Relaxed structures from a DFT study of interstitial Pt in ZrSiO4 (I41/amd)

They can include metastable forms and reference structures, such as a clean host or a free molecule. Learned potentials proposed many of the starting structures, and made any amorphous part.

A periodic cell (O64PtSi16Zr16, charge +4), relaxed in r2SCAN with forces of up to 0.43 eV/Å left:
97
Lattice="6.6226 -6.6226 5.988 6.6226 6.6226 5.988 -6.6226 -6.6226 5.988" pbc="T T T"
Pt 1.644 0.115 1.496
O -1.213 -1.751 2.639
O 1.264 -1.501 2.669
Si -0.04 -1.62 3.748
Zr 3.435 1.69 3.801
O 3.338 -0.456 4.118
O 3.345 -2.902 4.195
O 0.078 -2.86 4.767
O -0.048 -0.384 4.785
Zr 0.032 -4.97 5.198
Si 3.311 -1.643 5.247
O -2.093 -4.854 5.526
O 4.482 -5.012 5.644
O 2.077 1.628 5.563
O 2.07 -4.988 5.674
O 4.531 1.674 5.659
O -4.605 -5.105 6.082
O 2.081 -1.644 6.298
O 4.53 -1.632 6.309
Zr 6.39 4.769 6.626
Si -3.088 -4.848 6.738
Zr 0 -1.66 6.746
Zr 6.611 -1.643 6.738
Si 3.266 1.649 6.685
Si 3.28 -4.975 6.752
O -0.058 -6.188 7.133
O -0.02 -3.754 7.141
O 6.412 -3.753 7.085
O 6.631 0.414 7.138
O 6.685 2.836 7.135
O 6.308 -6.237 7.236
O -3.016 -6.236 7.726
O 3.351 -6.188 7.827
O 3.314 -3.755 7.819
O 3.276 0.439 7.767
O 3.256 2.872 7.758
O -3.12 -3.751 7.876
Zr 3.277 -8.273 8.246
Si 0.014 -4.975 8.209
Si 6.38 -4.849 8.224
Zr 3.295 -1.663 8.216
Si 6.646 1.615 8.211
Zr -3.096 -8.48 8.332
O 1.245 -8.244 8.645
O 7.818 -1.709 8.637
O -1.147 -8.334 8.676
O 5.375 -1.689 8.672
O -1.236 -1.634 8.653
O 1.213 -1.644 8.663
O 7.898 -5.101 8.882
O 5.41 1.659 9.241
O -1.19 -5.011 9.315
O 1.225 -4.989 9.286
O 7.842 1.623 9.303
O 5.388 -4.855 9.437
Zr 3.366 1.659 9.588
Si 0.075 -8.293 9.746
Si 6.609 -1.683 9.727
Si -0.016 -1.643 9.716
Zr 9.897 1.598 9.746
Zr 3.264 -4.967 9.764
O 9.896 -0.457 10.143
O 3.242 -9.539 10.153
O 3.329 -7.077 10.156
O 3.215 -2.859 10.193
O 9.858 -2.896 10.152
O 3.341 -0.383 10.177
O 0.057 -9.52 10.796
O 0.019 -7.08 10.806
O -0.05 -2.903 10.767
O 6.677 -2.916 10.796
O -0.043 -0.455 10.843
O 6.589 -0.456 10.794
Zr -0.141 -11.556 11.158
Si 3.308 -8.305 11.222
Zr 0.02 -5.025 11.199
Si 9.841 -1.67 11.203
Si 3.334 -1.62 11.212
Zr 6.547 -4.963 11.365
O 2.074 -4.999 11.645
O 4.506 -4.962 11.708
O 2.098 -8.333 12.311
O 4.543 -8.313 12.276
O 4.508 -1.748 12.321
O 11.064 -1.712 12.274
O 8.672 -1.621 12.306
O 2.03 -1.499 12.291
Si 3.27 -5.006 12.737
Zr 6.639 -1.652 12.705
O 6.641 -6.185 13.182
O 6.662 -3.75 13.192
O 3.284 -6.209 13.81
O 3.229 -3.787 13.814
Zr 3.306 -8.262 14.209
Si 6.65 -4.974 14.263
O 5.385 -4.95 15.289
O 7.839 -4.995 15.385

A periodic cell (O64PtSi16Zr16, charge +2), relaxed in r2SCAN with forces of up to 0.34 eV/Å left:
97
Lattice="6.6226 -6.6226 5.988 6.6226 6.6226 5.988 -6.6226 -6.6226 5.988" pbc="T T T"
O -1.227 -1.747 2.649
O 1.217 -1.435 2.613
Si -0.036 -1.602 3.731
Zr 3.328 1.683 3.822
O 3.301 -0.45 4.108
O 3.289 -2.888 4.153
O 0.101 -2.85 4.747
O -0.053 -0.393 4.796
Zr 0.043 -4.95 5.2
Si 3.297 -1.648 5.22
O 2.081 -4.997 5.649
O 4.489 -4.968 5.629
O -2.062 -4.839 5.559
O 2.098 1.618 5.675
O 4.534 1.638 5.666
O -4.556 -5.033 5.931
O 4.525 -1.661 6.281
O 2.085 -1.635 6.297
Zr 6.501 4.806 6.647
Si 3.288 -4.989 6.732
Si -3.106 -4.843 6.739
Zr 6.612 -1.655 6.735
Zr -0.003 -1.639 6.728
Si 3.313 1.627 6.741
O -0.043 -6.174 7.136
O -0.018 -3.738 7.141
O 6.553 -3.749 7.133
O 6.631 0.409 7.138
O 6.628 2.828 7.137
O 6.256 -6.179 7.209
Pt -5.031 -6.406 7.37
O -3.045 -6.213 7.701
O 3.315 -6.209 7.8
O 3.288 -3.765 7.782
O 3.326 0.412 7.82
O 3.303 2.848 7.808
O -3.211 -3.741 7.874
Zr -3.191 -8.447 8.236
Zr 3.284 -8.299 8.241
Si -0.012 -4.961 8.216
Zr 3.304 -1.695 8.218
Si 6.63 1.613 8.213
Si 6.543 -4.853 8.307
O 1.224 -8.266 8.648
O -1.231 -1.62 8.643
O 5.39 -1.648 8.648
O -1.196 -8.316 8.662
O 1.217 -1.665 8.658
O 7.828 -1.678 8.666
O -1.23 -4.988 9.301
O 1.207 -4.979 9.286
O 5.409 1.635 9.267
O 7.849 1.641 9.279
O 5.344 -4.906 9.363
O 7.772 -4.768 9.406
Si 0.028 -8.293 9.73
Zr 3.286 -4.995 9.732
Si -0.014 -1.652 9.711
Si 6.601 -1.644 9.733
Zr 3.346 1.612 9.662
Zr 9.917 1.614 9.722
O 3.319 -7.103 10.146
O 3.342 -2.907 10.093
O 3.231 -9.56 10.171
O 9.911 -2.883 10.169
O 3.273 -0.447 10.23
O 9.918 -0.447 10.158
O 0.017 -9.518 10.792
O 0.003 -7.08 10.797
O -0.077 -2.906 10.756
O 6.581 -2.836 10.84
O -0.008 -0.461 10.831
O 6.606 -0.408 10.787
Zr -0.116 -11.561 11.188
Si 3.297 -8.32 11.224
Zr 0.009 -5.013 11.19
Si 3.308 -1.747 11.216
Si 9.885 -1.664 11.225
Zr 6.597 -4.923 11.274
O 2.08 -5 11.643
O 4.518 -4.984 11.668
O 2.089 -8.316 12.314
O 4.534 -8.333 12.276
O 2.086 -1.964 12.269
O 4.522 -1.726 12.305
O 11.101 -1.7 12.294
O 8.684 -1.648 12.302
Si 3.297 -5.016 12.716
Zr 6.621 -1.641 12.711
O 6.647 -6.185 13.167
O 6.655 -3.743 13.182
O 3.295 -6.224 13.793
O 3.319 -3.822 13.825
Zr 3.302 -8.265 14.227
Si 6.651 -4.973 14.242
O 5.404 -4.97 15.295
O 7.845 -4.992 15.36

A periodic cell (O64PtSi16Zr16), relaxed in r2SCAN with forces of up to 0.22 eV/Å left:
97
Lattice="6.6226 -6.6226 5.988 6.6226 6.6226 5.988 -6.6226 -6.6226 5.988" pbc="T T T"
Pt 1.653 0.29 1.494
O 1.215 -1.915 2.69
O -1.207 -1.662 2.652
Si -0.004 -1.692 3.743
Zr 3.311 1.684 3.768
O 3.272 -0.442 4.137
O 3.355 -2.881 4.187
O 0.048 -0.421 4.755
O -0.046 -2.869 4.855
Zr 0.001 -4.953 5.243
Si 3.31 -1.64 5.24
O -4.458 -4.589 5.487
O -2.076 -4.922 5.628
O 4.523 -4.947 5.638
O 2.092 -4.956 5.664
O 2.09 1.631 5.691
O 4.521 1.632 5.652
O 2.089 -1.654 6.307
O 4.534 -1.613 6.305
Si 3.319 -4.95 6.728
Si -3.319 -4.851 6.665
Zr -0.001 -1.642 6.733
Zr 6.625 -1.649 6.728
Si 3.315 1.646 6.742
Zr 6.573 4.856 6.709
O 6.591 -3.719 7.142
O 6.561 2.822 7.127
O -0.002 -6.168 7.166
O 6.298 -6.158 7.185
O -0.007 -3.729 7.177
O 6.648 0.416 7.165
O -2.991 -6.157 7.779
O 3.315 -6.169 7.801
O -3.28 -3.719 7.828
O 3.32 -3.729 7.792
O 3.331 0.436 7.822
O 3.323 2.883 7.792
Zr 3.32 -8.254 8.231
Si -0.006 -4.951 8.24
Zr 3.311 -1.644 8.233
Si 6.631 1.634 8.233
Zr -3.262 -8.389 8.257
Si 6.633 -4.854 8.302
O -1.201 -8.282 8.661
O 1.235 -8.271 8.661
O 1.222 -1.653 8.661
O 7.839 -1.665 8.676
O -1.221 -1.614 8.663
O 5.403 -1.63 8.659
O 1.222 -4.957 9.303
O -1.212 -4.949 9.328
O 5.39 -4.925 9.341
O 5.418 1.648 9.301
O 7.855 1.678 9.294
O 7.772 -4.592 9.483
Si 0.017 -8.276 9.728
Zr 3.312 -4.954 9.726
Si 0.001 -1.641 9.729
Si 6.612 -1.633 9.744
Zr 9.936 1.641 9.74
Zr 3.326 1.703 9.705
O 3.394 -9.429 10.089
O 3.358 -2.867 10.112
O 3.302 -7.02 10.159
O 9.956 -2.87 10.166
O 3.265 -0.42 10.213
O 9.922 -0.434 10.161
O -0.023 -9.495 10.789
O 0.012 -7.056 10.796
O -0.044 -2.882 10.781
O 0.037 -0.442 10.831
O 6.632 -0.399 10.798
O 6.539 -2.806 10.867
Zr 0.004 -11.562 11.201
Si 3.322 -8.255 11.212
Zr -0.001 -4.981 11.212
Si 3.316 -1.691 11.225
Si 9.917 -1.653 11.229
Zr 6.605 -4.923 11.254
O 4.516 -4.972 11.655
O 2.08 -4.943 11.663
O 2.095 -8.288 12.28
O 4.532 -8.254 12.296
O 2.096 -1.913 12.278
O 4.519 -1.662 12.316
O 11.134 -1.661 12.297
O 8.699 -1.648 12.296
Si 3.304 -4.989 12.724
Zr 6.613 -1.632 12.729
O 6.604 -6.186 13.134
O 6.612 -3.739 13.165
O 3.286 -6.208 13.791
O 3.373 -3.799 13.83
Zr 3.31 -8.269 14.224
Si 6.619 -4.977 14.214
O 5.413 -4.991 15.304
O 7.845 -4.993 15.265

A periodic cell (O64PtSi16Zr16, charge -2), relaxed in r2SCAN with forces of up to 0.35 eV/Å left:
97
Lattice="6.6226 -6.6226 5.988 6.6226 6.6226 5.988 -6.6226 -6.6226 5.988" pbc="T T T"
O 1.194 -1.827 2.697
O -1.229 -1.658 2.664
Zr 3.356 1.626 3.656
Si -0.029 -1.688 3.755
O 3.359 -2.912 4.209
O 3.449 -0.473 4.186
O -0.044 -2.885 4.841
O -0.005 -0.437 4.781
Zr -0.009 -4.978 5.249
Si 3.331 -1.672 5.262
O -2.104 -4.961 5.535
O 2.094 -4.945 5.623
O -4.488 -4.744 5.565
O 4.517 -4.957 5.657
O 2.043 1.601 5.672
O 4.508 1.57 5.745
O 2.073 -1.663 6.29
O 4.521 -1.683 6.363
Si 3.288 -4.975 6.717
Zr 6.615 -1.634 6.735
Si 3.252 1.61 6.746
Zr 6.615 4.924 6.735
Si -3.187 -5.023 6.783
Zr -0.024 -1.695 6.75
O 0.211 -6.202 7.098
O 6.377 -6.122 7.188
O -0.135 -3.774 7.153
O 6.567 -3.705 7.151
O 6.638 0.415 7.185
O 6.563 2.855 7.163
Pt -4.535 -6.501 7.713
O 3.278 -6.204 7.775
O 3.231 -3.759 7.791
O -3.328 -3.668 7.754
O 3.24 0.403 7.841
O 3.272 2.854 7.8
O -1.962 -5.692 7.897
Zr 3.322 -8.294 8.22
Si -0.345 -5.041 8.219
Si 6.605 1.642 8.238
Zr -3.155 -8.413 8.282
Si 6.484 -4.875 8.271
Zr 3.29 -1.667 8.254
O -1.12 -8.302 8.637
O 1.276 -8.289 8.685
O 1.195 -1.687 8.653
O 5.379 -1.652 8.674
O 7.817 -1.665 8.653
O -1.236 -1.622 8.7
O 1.058 -5.064 9.26
O 5.259 -4.923 9.322
O 5.382 1.631 9.283
O 7.83 1.671 9.301
O 7.666 -4.736 9.393
O -1.191 -4.517 9.592
Si 0.058 -8.266 9.742
Zr 3.148 -4.983 9.695
Si 6.604 -1.658 9.731
Zr 9.924 1.618 9.74
Si -0.001 -1.633 9.752
Zr 3.283 1.667 9.752
O 3.366 -9.459 10.113
O 3.298 -7.045 10.148
O 3.323 -2.903 10.119
O 9.867 -2.891 10.149
O 3.238 -0.473 10.2
O 9.917 -0.451 10.178
O -0.009 -9.482 10.802
O -0.037 -7.048 10.801
O 6.569 -2.837 10.841
O 0.049 -0.402 10.823
O 6.63 -0.424 10.774
O 0.038 -2.803 10.869
Zr 0.039 -11.551 11.226
Si 3.31 -8.27 11.215
Zr 6.569 -4.951 11.234
Zr -0.048 -4.921 11.234
Si 3.285 -1.72 11.244
Si 9.92 -1.692 11.221
O 2.054 -4.98 11.645
O 4.49 -4.997 11.664
O 2.07 -8.264 12.26
O 4.522 -8.251 12.295
O 2.056 -1.978 12.26
O 4.528 -1.685 12.298
O 8.715 -1.695 12.3
O 11.151 -1.692 12.279
Si 3.275 -5.021 12.719
Zr 6.644 -1.618 12.708
O 6.599 -3.756 13.149
O 6.581 -6.214 13.157
O 3.256 -6.237 13.791
O 3.308 -3.836 13.827
Zr 3.293 -8.319 14.223
Si 6.593 -4.982 14.21
O 5.389 -4.978 15.301
O 7.813 -4.968 15.272

A periodic cell (O64PtSi16Zr16, charge -4), relaxed in r2SCAN with forces of up to 0.28 eV/Å left:
97
Lattice="6.6226 -6.6226 5.988 6.6226 6.6226 5.988 -6.6226 -6.6226 5.988" pbc="T T T"
O 1.22 -1.907 2.696
O -1.211 -1.639 2.676
Zr 3.247 1.675 3.644
Si 0.015 -1.703 3.748
O 3.263 -2.802 4.107
O 3.335 -0.406 4.145
O 0.053 -0.469 4.795
O -0.016 -2.899 4.854
Si 3.31 -1.632 5.219
Zr 0.125 -4.995 5.299
O 4.548 -4.53 5.391
O -4.373 -4.626 5.504
O -2.028 -4.994 5.561
O 2.279 -5.046 5.686
O 2.079 1.618 5.683
O 4.542 1.586 5.76
O 2.096 -1.689 6.305
O 4.53 -1.632 6.29
Si 3.687 -5.066 6.727
Zr -0.007 -1.698 6.746
Zr 6.63 -1.669 6.73
Zr 6.56 4.958 6.743
Si -3.189 -5.028 6.768
Si 3.288 1.614 6.754
O 5.366 -5.796 7.046
O 0.177 -6.222 7.127
O -0.131 -3.799 7.171
O 6.599 -3.673 7.202
O 6.685 0.411 7.186
O 6.616 2.852 7.16
Pt -4.966 -6.359 7.484
O 3.137 -6.222 7.84
O 3.446 -3.801 7.8
O -3.288 -3.671 7.767
O 3.278 0.387 7.823
O 3.285 2.853 7.811
O -2.054 -5.791 7.92
Zr -3.252 -8.291 8.223
Zr 3.308 -8.264 8.236
Si -0.37 -5.065 8.242
Si 6.504 -5.029 8.202
Zr 3.319 -1.702 8.221
Si 6.65 1.642 8.241
O -1.165 -8.331 8.658
O 1.251 -8.308 8.675
O 1.217 -1.689 8.665
O -1.216 -1.633 8.676
O 5.393 -1.622 8.658
O 7.837 -1.646 8.677
O 1.035 -5.044 9.279
O 5.425 1.641 9.279
O 7.863 1.671 9.327
O 5.341 -5 9.406
O 7.685 -4.623 9.468
O -1.236 -4.534 9.577
Si 0.036 -8.282 9.741
Zr 3.19 -4.993 9.67
Si 6.608 -1.649 9.733
Zr 9.973 1.705 9.731
Si 0.001 -1.631 9.751
Zr 3.34 1.681 9.756
O 3.419 -9.43 10.096
O 3.329 -2.897 10.113
O 9.869 -2.856 10.141
O 3.285 -7.037 10.178
O 3.262 -0.468 10.173
O 9.979 -0.425 10.173
O 0.067 -9.478 10.815
O -0.042 -7.046 10.784
O -0.023 -0.403 10.823
O 6.648 -0.415 10.778
O 0.045 -2.801 10.861
O 6.51 -2.807 10.86
Si 3.326 -8.272 11.223
Zr -0.038 -4.916 11.223
Zr 6.593 -4.944 11.204
Si 3.296 -1.702 11.22
Si 9.897 -1.661 11.216
Zr 0.067 -11.569 11.324
O 2.071 -4.951 11.628
O 4.508 -4.981 11.676
O 2.097 -8.269 12.279
O 4.542 -8.248 12.295
O 2.087 -1.904 12.269
O 8.681 -1.687 12.28
O 11.097 -1.71 12.301
O 4.521 -1.64 12.293
Si 3.283 -4.981 12.714
Zr 6.624 -1.641 12.72
O 6.658 -6.235 13.134
O 6.65 -3.766 13.146
O 3.248 -6.213 13.768
O 3.314 -3.771 13.795
Zr 3.306 -8.288 14.224
Si 6.646 -5.007 14.201
O 5.391 -5.033 15.194
O 7.852 -5.003 15.275

A periodic cell (O64PtSi16Zr16, charge -3, atomic moments summing to 0.8 μB), relaxed in r2SCAN with forces of up to 0.18 eV/Å left:
97
Lattice="6.6226 -6.6226 5.988 6.6226 6.6226 5.988 -6.6226 -6.6226 5.988" pbc="T T T"
O -1.225 -1.66 2.681
O 1.216 -1.886 2.758
Zr 3.342 1.631 3.633
Si -0.024 -1.701 3.765
O 3.363 -2.911 4.207
O 3.413 -0.464 4.17
O -0.002 -0.441 4.786
O -0.074 -2.89 4.864
Si 3.323 -1.664 5.243
Zr -0.012 -4.984 5.251
O -2.113 -4.983 5.539
O 2.084 -4.942 5.631
O 4.505 -4.94 5.646
O -4.487 -4.707 5.552
O 2.046 1.609 5.681
O 4.533 1.554 5.781
O 2.072 -1.665 6.283
O 4.513 -1.665 6.349
Si 3.285 -4.97 6.714
Zr -0.025 -1.699 6.75
Zr 6.614 -1.623 6.725
Si 3.261 1.612 6.748
Zr 6.678 4.948 6.749
Si -3.203 -5.039 6.79
O 0.204 -6.201 7.104
O 6.294 -6.066 7.195
O -0.149 -3.782 7.164
O 6.565 -3.673 7.161
O 6.653 0.396 7.199
O 6.608 2.831 7.165
Pt -4.629 -6.485 7.652
O -3.312 -3.659 7.736
O 3.268 -6.192 7.78
O 3.233 -3.75 7.779
O 3.231 0.404 7.847
O 3.274 2.856 7.804
O -1.973 -5.696 7.899
Zr -3.203 -8.399 8.248
Zr 3.34 -8.291 8.205
Si -0.352 -5.047 8.231
Zr 3.293 -1.663 8.25
Si 6.617 1.634 8.24
Si 6.459 -4.848 8.276
O -1.136 -8.299 8.632
O 1.195 -1.691 8.643
O 1.274 -8.294 8.686
O 7.819 -1.67 8.655
O -1.232 -1.622 8.694
O 5.381 -1.637 8.671
O 1.061 -5.053 9.261
O 5.25 -4.895 9.343
O 5.387 1.628 9.282
O 7.83 1.657 9.317
O 7.652 -4.737 9.392
O -1.193 -4.532 9.604
Si 0.045 -8.268 9.734
Zr 3.144 -4.984 9.691
Si 6.606 -1.656 9.73
Si 0.003 -1.628 9.75
Zr 9.926 1.628 9.744
Zr 3.282 1.666 9.752
O 3.379 -9.458 10.111
O 3.307 -7.045 10.142
O 3.374 -2.904 10.084
O 9.87 -2.874 10.144
O 3.212 -0.489 10.211
O 9.911 -0.439 10.175
O -0.02 -9.484 10.797
O -0.038 -7.048 10.795
O 6.567 -2.834 10.841
O 0.06 -0.381 10.792
O 6.635 -0.423 10.773
O 0.053 -2.799 10.855
Zr 0.036 -11.559 11.24
Si 3.313 -8.268 11.21
Zr 6.576 -4.949 11.233
Si 3.303 -1.751 11.243
Si 9.922 -1.678 11.223
Zr -0.045 -4.909 11.253
O 2.067 -5.01 11.637
O 4.498 -4.989 11.674
O 2.071 -8.265 12.252
O 4.521 -8.24 12.294
O 2.144 -2.173 12.259
O 4.556 -1.659 12.286
O 8.705 -1.692 12.294
O 11.134 -1.651 12.288
Si 3.278 -5.02 12.722
Zr 6.646 -1.619 12.717
O 6.585 -6.215 13.16
O 6.598 -3.759 13.151
O 3.258 -6.242 13.789
O 3.335 -3.856 13.85
Zr 3.287 -8.314 14.23
Si 6.597 -4.983 14.214
O 5.396 -4.986 15.305
O 7.818 -4.961 15.271

A periodic cell (O64PtSi16Zr16, charge -1, atomic moments summing to 0.9 μB), relaxed in r2SCAN with forces of up to 0.19 eV/Å left:
97
Lattice="6.6226 -6.6226 5.988 6.6226 6.6226 5.988 -6.6226 -6.6226 5.988" pbc="T T T"
Pt 1.644 0.083 1.487
O 1.203 -1.994 2.714
O -1.22 -1.659 2.653
Si -0.015 -1.724 3.743
Zr 3.321 1.66 3.75
O 3.342 -2.892 4.182
O 3.275 -0.453 4.166
O 0.05 -0.458 4.763
O -0.091 -2.899 4.859
Si 3.303 -1.665 5.244
Zr -0.044 -4.978 5.251
O -4.499 -4.637 5.491
O -2.13 -4.976 5.632
O 4.47 -4.907 5.595
O 2.051 -4.973 5.669
O 2.081 1.618 5.699
O 4.52 1.616 5.657
O 2.08 -1.69 6.31
O 4.525 -1.643 6.312
Si 3.296 -4.965 6.713
Si -3.38 -4.944 6.704
Zr -0.014 -1.663 6.725
Zr 6.619 -1.68 6.733
Si 3.311 1.628 6.741
Zr 6.547 4.872 6.696
O 6.13 -6.091 7.076
O 6.551 2.804 7.127
O -0.004 -6.19 7.18
O -0.026 -3.752 7.172
O 6.642 -3.728 7.159
O 6.637 0.395 7.167
O 3.298 -6.19 7.781
O 3.322 -3.753 7.79
O -3.347 -3.727 7.804
O 3.32 0.413 7.816
O 3.318 2.863 7.795
O -2.844 -6.09 7.884
Zr 3.315 -8.277 8.222
Si 0 -4.965 8.248
Zr 3.307 -1.665 8.235
Si 6.612 1.618 8.232
Zr -3.256 -8.374 8.263
Si 6.676 -4.948 8.256
O -1.23 -1.645 8.649
O -1.188 -8.298 8.658
O 1.239 -8.294 8.665
O 1.213 -1.689 8.651
O 7.833 -1.666 8.679
O 5.396 -1.645 8.656
O 1.244 -4.973 9.292
O 5.426 -4.976 9.331
O 5.395 1.626 9.301
O 7.829 1.651 9.301
O -1.176 -4.91 9.365
O 7.795 -4.642 9.471
Si 0.02 -8.29 9.732
Zr 3.342 -4.977 9.71
Si -0.01 -1.666 9.717
Si 6.603 -1.653 9.741
Zr 9.914 1.638 9.726
Zr 3.299 1.677 9.723
O 3.381 -9.452 10.092
O 3.304 -7.044 10.148
O 3.385 -2.897 10.102
O 9.947 -2.88 10.153
O 3.244 -0.457 10.197
O 9.908 -0.444 10.158
O -0.033 -9.505 10.795
O 0.009 -7.066 10.793
O -0.048 -2.894 10.778
O 0.016 -0.454 10.794
O 6.611 -0.423 10.802
O 6.536 -2.831 10.856
Zr -0.026 -11.587 11.212
Si 3.313 -8.275 11.208
Zr 0.005 -4.984 11.221
Zr 6.615 -4.948 11.228
Si 3.309 -1.723 11.219
Si 9.895 -1.667 11.218
O 2.088 -4.971 11.649
O 4.521 -4.994 11.648
O 2.091 -1.993 12.247
O 2.083 -8.289 12.269
O 4.521 -8.269 12.292
O 4.514 -1.658 12.308
O 8.676 -1.671 12.285
O 11.102 -1.678 12.292
Si 3.306 -5.004 12.718
Zr 6.601 -1.655 12.729
O 6.598 -6.209 13.133
O 6.6 -3.759 13.156
O 3.279 -6.227 13.781
O 3.365 -3.817 13.823
Zr 3.298 -8.298 14.214
Si 6.606 -4.995 14.208
O 5.398 -5.007 15.292
O 7.836 -5.006 15.25

A periodic cell (O64PtSi16Zr16, charge +1, atomic moments summing to 0.9 μB), relaxed in r2SCAN with forces of up to 0.25 eV/Å left:
97
Lattice="6.6226 -6.6226 5.988 6.6226 6.6226 5.988 -6.6226 -6.6226 5.988" pbc="T T T"
O -1.236 -1.734 2.662
O 1.211 -1.713 2.661
Si -0.03 -1.672 3.742
Zr 3.32 1.682 3.797
O 3.277 -0.449 4.111
O 3.313 -2.886 4.162
O 0.019 -2.879 4.816
O -0.014 -0.425 4.774
Zr 0.039 -4.969 5.218
Si 3.297 -1.647 5.223
O -2.027 -4.863 5.592
O 4.498 -4.947 5.623
O 2.088 -4.986 5.656
O -4.472 -4.866 5.685
O 2.094 1.62 5.682
O 4.524 1.629 5.662
O 2.082 -1.647 6.298
O 4.524 -1.642 6.285
Si 3.304 -4.977 6.729
Si -3.165 -4.838 6.701
Zr -0.006 -1.657 6.733
Zr 6.614 -1.666 6.733
Si 3.31 1.63 6.747
Zr 6.521 4.821 6.682
O 6.579 -3.75 7.136
O 6.636 0.399 7.15
O 6.597 2.812 7.131
O -0.021 -6.185 7.151
O 6.194 -6.181 7.186
O -0.001 -3.745 7.166
Pt -5.061 -6.385 7.372
O -3.044 -6.173 7.715
O 3.314 -6.199 7.797
O 3.303 -3.756 7.787
O -3.252 -3.73 7.85
O 3.321 0.417 7.824
O 3.303 2.856 7.808
Zr -3.238 -8.415 8.235
Zr 3.291 -8.289 8.238
Si -0.007 -4.971 8.229
Zr 3.305 -1.677 8.221
Si 6.624 1.61 8.222
Si 6.579 -4.885 8.292
O 5.393 -1.659 8.65
O -1.208 -8.308 8.661
O 1.22 -8.277 8.653
O 1.218 -1.669 8.662
O 7.831 -1.682 8.67
O -1.231 -1.634 8.652
O -1.225 -4.982 9.311
O 1.213 -4.986 9.299
O 5.406 1.627 9.281
O 7.848 1.652 9.284
O 5.369 -4.919 9.355
O 7.775 -4.73 9.436
Si 0.013 -8.296 9.728
Zr 3.299 -4.986 9.726
Si -0.011 -1.662 9.719
Si 6.604 -1.655 9.735
Zr 3.328 1.641 9.698
Zr 9.925 1.627 9.729
O 3.282 -9.511 10.143
O 3.343 -2.9 10.104
O 3.31 -7.074 10.15
O 9.923 -2.881 10.166
O 3.282 -0.448 10.213
O 9.919 -0.446 10.161
O 0 -9.518 10.79
O -0.002 -7.08 10.796
O -0.062 -2.907 10.77
O 6.567 -2.842 10.846
O -0.002 -0.464 10.825
O 6.612 -0.421 10.79
Zr -0.072 -11.577 11.194
Si 3.301 -8.294 11.221
Zr 0.003 -5.008 11.203
Si 3.313 -1.728 11.217
Si 9.893 -1.665 11.228
Zr 6.6 -4.942 11.264
O 2.079 -4.982 11.651
O 4.515 -4.988 11.66
O 2.086 -8.3 12.301
O 4.527 -8.303 12.287
O 2.09 -1.925 12.272
O 4.52 -1.703 12.306
O 8.684 -1.654 12.299
O 11.106 -1.702 12.297
Si 3.299 -5.007 12.718
Zr 6.615 -1.651 12.716
O 6.626 -6.199 13.151
O 6.631 -3.752 13.172
O 3.291 -6.217 13.794
O 3.338 -3.811 13.821
Zr 3.301 -8.266 14.226
Si 6.633 -4.985 14.225
O 5.404 -4.989 15.294
O 7.838 -4.998 15.317

A periodic cell (O64PtSi16Zr16, charge +3, atomic moments summing to 0.9 μB), relaxed in r2SCAN with forces of up to 0.36 eV/Å left:
97
Lattice="6.6226 -6.6226 5.988 6.6226 6.6226 5.988 -6.6226 -6.6226 5.988" pbc="T T T"
Pt 1.669 0.169 1.527
O -1.228 -1.738 2.668
O 1.232 -1.719 2.69
Si -0.03 -1.674 3.763
Zr 3.426 1.703 3.798
O 3.315 -0.444 4.121
O 3.364 -2.888 4.202
O 0.02 -2.876 4.834
O -0.012 -0.405 4.771
Zr 0.044 -4.975 5.222
Si 3.312 -1.632 5.251
O -2.027 -4.84 5.568
O 2.08 1.643 5.591
O 2.095 -4.971 5.681
O 4.516 -4.986 5.662
O 4.524 1.668 5.672
O -4.505 -4.933 5.8
O 2.084 -1.642 6.307
O 4.531 -1.609 6.317
Si -3.125 -4.813 6.698
Zr 6.619 -1.634 6.741
Si 3.271 1.658 6.716
Zr 6.442 4.794 6.688
Si 3.307 -4.961 6.759
Zr 0 -1.669 6.76
O 6.48 -3.74 7.1
O 6.642 2.828 7.145
O -0.024 -6.189 7.157
O 0.007 -3.748 7.176
O 6.635 0.417 7.157
O 6.314 -6.215 7.257
O -2.992 -6.18 7.718
O 3.348 -6.176 7.834
O 3.322 -3.74 7.828
O 3.272 0.446 7.795
O 3.265 2.881 7.786
O -3.183 -3.73 7.864
Si 0.018 -4.973 8.231
Si 6.399 -4.841 8.237
Zr 3.303 -1.646 8.232
Si 6.634 1.618 8.235
Zr -3.146 -8.447 8.319
Zr 3.287 -8.265 8.257
O 7.83 -1.689 8.649
O -1.165 -8.309 8.675
O 1.24 -8.254 8.656
O 5.387 -1.693 8.679
O -1.227 -1.636 8.679
O 1.219 -1.63 8.677
O 7.885 -5.064 8.965
O -1.191 -4.984 9.329
O 1.223 -4.984 9.313
O 5.404 1.646 9.27
O 7.846 1.644 9.313
O 5.377 -4.837 9.43
Si 0.054 -8.279 9.746
Si 6.62 -1.682 9.736
Si -0.003 -1.638 9.741
Zr 3.34 1.679 9.666
Zr 3.263 -4.955 9.77
Zr 9.915 1.619 9.761
O 3.276 -9.5 10.159
O 3.323 -7.05 10.169
O 3.218 -2.853 10.205
O 9.887 -2.883 10.167
O 3.36 -0.388 10.183
O 9.911 -0.444 10.164
O 0.033 -9.503 10.798
O 0.014 -7.064 10.81
O -0.021 -2.887 10.8
O 6.687 -2.919 10.797
O 6.602 -0.46 10.808
O -0.018 -0.444 10.861
Zr -0.078 -11.55 11.165
Si 3.312 -8.276 11.235
Zr 0.014 -5.005 11.223
Si 9.873 -1.659 11.225
Si 3.339 -1.615 11.229
Zr 6.563 -4.977 11.337
O 2.076 -4.978 11.669
O 4.512 -4.971 11.705
O 2.096 -8.298 12.315
O 4.539 -8.28 12.301
O 4.523 -1.742 12.324
O 11.094 -1.694 12.296
O 8.688 -1.629 12.316
O 2.061 -1.488 12.32
Si 3.284 -4.997 12.747
Zr 6.643 -1.652 12.716
O 6.626 -6.188 13.168
O 6.64 -3.751 13.178
O 3.29 -6.197 13.825
O 3.27 -3.779 13.823
Zr 3.311 -8.25 14.226
Si 6.633 -4.974 14.246
O 5.393 -4.959 15.299
O 7.834 -4.984 15.343
